Task: estimate the PBE result for GeSi5 (P-1).
Answer: lattice constant a 3.908 Å, lattice constant b 6.756 Å and lattice constant c 10.32 Å

Q: What does LDA give for the (010) surface of SnSiO4 (Cmmm) (12.9 Å film)?
A: The computed band gap is 1.61 eV.

Q: What does PBE give for Al4 As1 P1 Sb2 (#6)?
A: The formation energy is -0.32 eV per atom.

Q: What does HSE06@PBE give for a 2D sheet of Bi1 I6 Sb1 (#149) (3 layers)?
A: The electron affinity is 3.82 eV.

Q: What does PBEsol give for Cl6 Cs2 Pb1 Sn1 (#225)?
A: The mean electron effective mass is 0.20 electron masses.

Task: estimate the SevenNet-0 (machine-learned potential) result for C1 N3 Nb3 Ta1 (#25).
Answer: formation energy -0.78 eV per atom

Task: estimate the HSE06@PBE result for a 2D sheet of S8 Sn3 Zr1 (#10) (1 layer).
Answer: computed band gap 1.76 eV

Q: What does MACE-MPA-0 (machine-learned potential) give for the Cl2 Li5 N1 (11-20) surface (#166) (5.4 Å film)?
A: The surface energy is 0.46 J/m².

Q: What does LDA+SOC give for a slab model of the (11-20) surface of Al1 Cu1 (about 10 Å thick, with Ga for the outermost Al)?
A: The work function is 4.51 eV.

Q: What does vdW-DF-cx give for O2 W1 (#14) (remark: doubtful: it includes the strain energy of another functional's geometry)?
A: The formation energy is -1.86 eV per atom.
In experiments on it, the formation enthalpy is -589.5 kJ/mol (monoclinic, 298 K).

Q: What does rVV10 give for Mg1 Te3 Zn2 (#8)?
A: The computed widest gap near the Fermi level is 1.106 eV and the computed gap between filled and empty levels is 1.106 eV.

Task: estimate the RPBE+D3 result for the zinc-blende CdTe (110) surface (#216) (4.7 Å film) (remark: doubtful: it includes the strain energy of another functional's geometry).
Answer: surface energy 0.32 J/m²

Task: estimate the r2SCAN+rVV10 result for a sheet of TaWMo2S8 (Cm) (2 layers).
Answer: work function 5.94 eV

Task: estimate the PBE+D3(BJ) result for Cd1 H4 Mg1 O4 (#12).
Answer: volume 9.0 Å³ per atom

Q: What does PBE give for C49 HfSi2?
A: The lattice constant a is 3.681 Å, the lattice constant b is 14.58 Å, the lattice constant c is 3.663 Å, the density is 7.927 g/cm³, the mean distance to the nearest neighbour is 2.573 Å and the shortest distance between two atoms is 2.419 Å.
In experiments on it, a = 3.672, b = 14.57, c = 3.641 Å (diffraction, on the paper's own axes) and the density is 7.98 g/cm³ (theoretical density).

Q: What does PBEsol give for a Cu-for-Cd substitution (CuCd) in Cd1 O3 Sn1 (#62) (1 in 8)?
A: The lattice constant a is 5.607 Å, the lattice constant b is 7.887 Å, the lattice constant c is 5.482 Å, the mean distance from the doped site to its 8 nearest neighbours is 2.594 Å and the change in volume per atom is -0.619 %.